{"formula": "MgTe (magnesium telluride)", "sg": "P63/mmc", "expt.": "MgTe (F-43m): band gap 3.6 eV; MgTe (phase not stated): band gap 3.5 eV (approximate value)", "xc": "HSE06", "computed Eg^dir [eV]": 2.17, "computed Eg (with SOC) [eV]": 1.28, "computed SOC-corrected minimum direct gap [eV]": 2.03}
{"formula": "Ba3Sb2Se7", "sg": "C2/c", "xc": "r2SCAN+rVV10", "elastic constant C44 [GPa]": 13.8, "elastic constant C55 [GPa]": 16.9, "elastic constant C66 [GPa]": 11.1, "elastic constant C15 [GPa]": 2.8, "elastic constant C25 [GPa]": 0.1, "elastic constant C35 [GPa]": 0.8}
{"formula": "In4ScI7", "sg": "C2/m", "xc": "r2SCAN+rVV10", "distance to the convex hull [meV/atom]": 57, "E_coh [eV per atom]": 2.85, "mass density [g cm⁻³]": 4.98, "formation energy with SOC [eV per atom]": -0.753}
{"formula": "YTlNa2F8", "sg": "Pmmm", "xc": "HSE06", "computed Eg^dir [eV]": 5.10, "computed Eg (with SOC) [eV]": 5.00, "computed SOC-corrected minimum direct gap [eV]": 5.08}
{"formula": "Sn2Au3Ag4", "sg": "C2/m", "xc": "r2SCAN", "closest Ag–Ag contact distance [angstrom]": 2.82, "nearest-neighbour bond length d(Au–Sn) [angstrom]": 2.83, "nearest-neighbour bond length d(Ag–Au) [angstrom]": 2.88}
{"formula": "WMgCa2N4", "sg": "Pmn21", "xc": "r2SCAN", "remark": "elastically unstable", "mass density [g cm⁻³]": 4.64}
{"formula": "Ca2CsBr5", "sg": "Immm", "xc": "r2SCAN+rVV10 shifted to the HSE06 gap", "refractive index extrapolated to infinite wavelength": 1.80, "optical dielectric constant": 3.23, "RI at 589 nm": 1.83, "birefringence in the long-wavelength limit": 0.021, "double refraction for 589 nm light": 0.024, "Abbe number Vd": 36}
{"formula": "ZnRh2Ti3", "sg": "P4/mmm", "xc": "r2SCAN", "spectral reflectance R(λ) at 450 nm [%]": 41, "spectral reflectance R(λ) at 550 nm [%]": 45, "spectral reflectance R(λ) at 633 nm [%]": 55, "spectral reflectance R(λ) at 650 nm [%]": 56}
{"formula": "Rh5V4Mg", "sg": "P4/mmm", "xc": "r2SCAN", "small-sphere absorption in water over the 400–700 nm range [μm²/μm³]": 9.4, "small-sphere absorption in water over the 700–1350 nm range [μm²/μm³]": 3.2}
{"formula": "Cr13Mo3", "sg": "Amm2", "xc": "r2SCAN", "closest Cr–Cr contact distance [angstrom]": 2.57, "nearest-neighbour bond length d(Mo–Cr) [angstrom]": 2.60}
{"formula": "Ga2Ca5Ge5", "sg": "C2/m", "xc": "r2SCAN", "(ρλ)_max (worst transport axis) [×10⁻¹⁶ Ω m²]": 130}
{"formula": "HfBa4O6", "sg": "R-3c", "xc": "HSE06", "computed band-gap energy [eV]": 4.5}
{"formula": "NaP2", "sg": "C2/m", "xc": "r2SCAN shifted to the HSE06 gap", "refractive index at 589 nm at 33° to the c axis": 2.60, "principal refractive index at 589 nm (42° from a)": 3.17, "refractive index n along [010] at λ = 589 nm": 3.43}
{"formula": "Sn2TaTi3", "sg": "Cmmm", "xc": "r2SCAN", "elastic constant C11 [GPa]": 178, "elastic constant C12 [GPa]": 97.2, "elastic constant C13 [GPa]": 122, "elastic constant C22 [GPa]": 212, "elastic constant C23 [GPa]": 87.0, "elastic constant C33 [GPa]": 167}
{"formula": "MoSrF6", "sg": "P312", "xc": "r2SCAN+U", "volume [Å³/atom]": 17}
{"formula": "V3O5 (trivanadium pentoxide)", "sg": "P-1", "expt.": "V3O5 (C2/c): volume 10.17 Å³/atom (diffraction)", "xc": "r2SCAN+U", "volume [Å³/atom]": 10}